DFT results

SCAN run on Ti2GeSi3 [Aem2] finished: computed band gap = 0.0 eV
DFT (r2SCAN) run on SrZn₂N₂ [#10], ε_[100] = -0.8%, uniaxial finished: computed band gap = 0.0 eV; vs observed: unstrained SrZn2N2 (P-3m1): band gap = 1.6 eV (powder)
DFT (r2SCAN) run on Ti₂VCu₃ [#156], P = 6 GPa finished: computed band gap = 0.0 eV
revTPSS run on Sc₃Mn₃Sn₂ [#187] finished: net moment = 1.1 μB/atom
DFT-PBE run on chalcopyrite AGSe [#122] finished: density = 5.395 g/cm³, mean distance to the nearest neighbour = 2.517 Å, lattice constant a = 6.048 Å, lattice constant c = 11.29 Å, mean distance from the Se site to its 4 nearest neighbours = 2.566 Å; vs observed: density = 5.76 g/cm³, a = 5.991, c = 10.885 Å (chalcopyrite, 301 K, X-ray powder diffraction)
EAM (force field) run on Co4FePt3 [I4/mmm], +1% biaxial strain in the (001) plane finished: volume = 12 Å³/atom
HSE06@PBE run on double perovskite Cs₂AgAsCl₆, ε_[001] = +2.4%, uniaxial finished: computed band gap = 2.2 eV
DFT-PBEsol run on HfZr [#187], (0001) biaxial strain, ε = +1% finished: density of states within about 0.2 eV of the Fermi level = 0.895 states/eV per atom, mean Fermi velocity = 3.155 10⁵ m/s, energy relative to the unstrained cell = 2.641 meV/atom, mean in-plane stress, positive in tension = 1.797 GPa